Simulation summary

In the lab, ZnCl2 (distorted CdI2 type) shows a bulk modulus of 45 GPa (high-pressure form). We ran r2SCAN+rVV10 on orthorhombic zinc chloride (ZnCl$_{2}$) (Ibam) and found that its B$_{0}$ is 12 GPa.
We ran r2SCAN+U on the monoclinic Lu$_{2}$MoO$_{6}$ (013) surface (P2/c) (remark: may be polar) and found that its surface energy per unit area is 1.14 J/m².
When tetragonal HfZr$_{3}$Cu$_{4}$ (P4mm) is calculated with r2SCAN, the B$_{0}$ is 126 GPa.
We ran r2SCAN's bands fitted to HSE06's (with spin-orbit coupling) on monoclinic Te$_{2}$Se (C2) (temperature: 300, bands: hse06, carriers: holes, doping: 19) and found that its E$_{CBM}$ − E$_{VBM}$ of the bands used (HSE06+SOC) is 0.94 eV.
When tetragonal Zn$_{2}$SnSiAs$_{4}$ (I$\bar{4}$) is calculated with r2SCAN's bands fitted to HSE06's (with spin-orbit coupling), the E$_{CBM}$ − E$_{VBM}$ of the bands used (HSE06+SOC) is 1.29 eV.
When monoclinic Ti$_{8}$C$_{4}$N$_{3}$ (C2/m) is calculated with r2SCAN, the coherence length ξ of the defect-free superconductor calculated with the r2SCAN functional is 3827 nm, the clean-limit London penetration depth is 63 nm, the λ$_{ep}$⟨(ħω)²⟩ with the r²SCAN functional is 894 meV² and the α²F-weighted log-average phonon energy from r2SCAN is 44.0 meV.
When LuInO3 (R-3) is calculated with r2SCAN, the mean atomic volume is 13.2 Å3/atom.
We ran Boltzmann equation in PET-MAD, on a structure that the potential relaxed and DFT didn't, with In's mass set to 45 on orthorhombic MgInIrS$_{4}$ (Imma) (temperature: 300, mass of: In, mass: 45.0) and found that its orientationally averaged κ$_{ph}$ at T = 300 K from the BTE with a machine-learned force field and an artificial mass for one element is 10.50 W/mK, its phonon thermal conductivity κ$_{ph}$ in the best heat-conducting direction at 300 K with the mass of one atomic species altered (Boltzmann transport, machine learning interatomic potential) is 12.24 W/mK, its smallest eigenvalue of κ$_{lat}$ (MLIP, phonon BTE, T = 300 K, one element's mass altered) is 9.15 W/mK, its κ$_{lat}$ anisotropy (max/min) at 300 K from the phonon BTE using an ML potential, with mass substitution on one element is 1.34, its average isotopically pure lattice thermal conductivity at 300 K (BTE, machine-learning potential, atomic mass of one element changed) is 10.56 W/mK and its phonon ⟨Γ/ω⟩ at 300 K (MLIP, BTE, modified mass for one element) is 1.06 %.
We ran r2SCAN+rVV10 on monoclinic titanium trisulfide (TiS$_{3}$) (P2$_{1}$/m) and found that its modulus of rigidity is 27 GPa and its Young modulus is 68 GPa.
When monoclinic KAsS$_{2}$ (C2/c) is calculated with r2SCAN+rVV10, the B$_{0}$ is 15 GPa.
We ran r2SCAN on rhombohedral B$_{6}$TeO$_{12}$ (R$\bar{3}$) (remark: with a line 77% as strong at 267 cm⁻¹) and found that its Raman shift of the strongest line above 50 cm⁻¹ is 304 1/cm.
We ran r2SCAN+D4 on trigonal Sb$_{5}$Te$_{4}$ (P$\bar{3}$m1) and found that its modulus of rigidity is 9 GPa and its Young modulus is 25 GPa.
We ran r2SCAN on monoclinic RbFe$_{3}$Te$_{3}$ (P2$_{1}$/m) and found that its mean atomic volume is 26.6 Å3/atom.
We ran Boltzmann equation in PET-MAD, on a structure that the potential relaxed and DFT didn't on NiO2 (Fd-3m) (temperature: 300) and found that its κ$_{C}$/(κ$_{P}$ + κ$_{C}$) at 300 K (phonon BTE, ML potential) is 0.66 %, its four-phonon scattering fraction for heat-carrying phonons at 300 K (BTE, MLIP) is 2.5 %, its phonon mean free path at which the normalized cumulative κ$_{L}$ reaches 0.5 (BTE with an MLFF, T = 300 K) is 222.8 nm, its lattice thermal conductivity κ$_{a}$ at 300 K (Boltzmann transport, ML potential) is 97.39 W/mK, its lattice thermal conductivity κ$_{b}$ at 300 K from BTE calculations with an ML potential is 97.39 W/mK and its phonon thermal conductivity along the c axis at 300 K from the BTE with an ML potential is 97.39 W/mK.
We ran a photodiode's simulation (drift-diffusion, with HSE06's gap and carriers and r2SCAN's spectrum) on orthorhombic KZnGaAs$_{2}$ (Pnma) (wavelength: 850, thickness: 1500, diameter: 30, bias: 3, gap: HSE06, bands: hse06) and found that its bandwidth (BW) as a photodiode is 8.64 GHz, its quantum efficiency under 850 nm illumination is 98 %, its product of 3 dB bandwidth and QE is 8.48 GHz and its J$_{sat}$ is 996.8 A/cm².
When orthorhombic CuMg$_{14}$AlO$_{16}$ (Pmmm) is calculated with r2SCAN, the mean free path above which phonons carry half of the heat at 300 K (Boltzmann transport, r²SCAN) is 23.4 nm, the isotropic average of the lattice thermal conductivity tensor at 300 K without isotopic disorder (phonon Boltzmann equation, r2SCAN meta-GGA) is 9.66 W/mK, the four-phonon scattering rate of heat-carrying phonons normalized to their total rate at 300 K (Boltzmann equation, r2SCAN functional) is 17.5 % and the lattice thermal conductivity enhancement on isotopic purification at 300 K (r2SCAN) is 3.6 %.
When BaPbHfTiS6 (P21/m) is calculated with r2SCAN, the density is 5.47 g/cm3, the decomposition energy ΔE$_{d}$ (compound minus competing phases) is 30 meV per atom and the E$_{coh}$ per atom is 4.99 eV atom⁻¹.
In the lab, In6S7 (P21/m) shows a volume of 22.86 Å³/atom (diffraction). We ran r2SCAN on monoclinic hexaindium heptasulfide (In$_{6}$S$_{7}$) (P2$_{1}$/m) and found that its mean atomic volume is 23.4 Å3/atom.
We ran linear response in r2SCAN on hexagonal Li$_{2}$CoSi$_{3}$ (P6$_{3}$/mmc) (spin-orbit: if heavy) and found that its electron-phonon interaction constant λ is 0.39.
We ran r2SCAN+rVV10 on monoclinic CuNOF$_{4}$ (Cc) and found that its modulus of rigidity is 13 GPa and its Young modulus is 34 GPa.
When Sr15LaBi12Br4 (Im-3m) is calculated with r2SCAN, the electrical resistivity at 300 K is 85.7 micro-ohm cm.
When tetragonal zinc acetylide (ZnC$_{2}$) (P4$_{2}$/mnm) is calculated with G0W0 with spin-orbit coupling, the theoretical energy gap is 4.58 eV.
When the (0001) surface of Mg3Cd3In (R3) is calculated with r2SCAN, the surface energy per unit area is 0.47 J/m².
We ran r2SCAN on the trigonal VWMo (12$\bar{3}$1) surface (P3m1) and found that its surface energy per unit area is 3.43 J/m².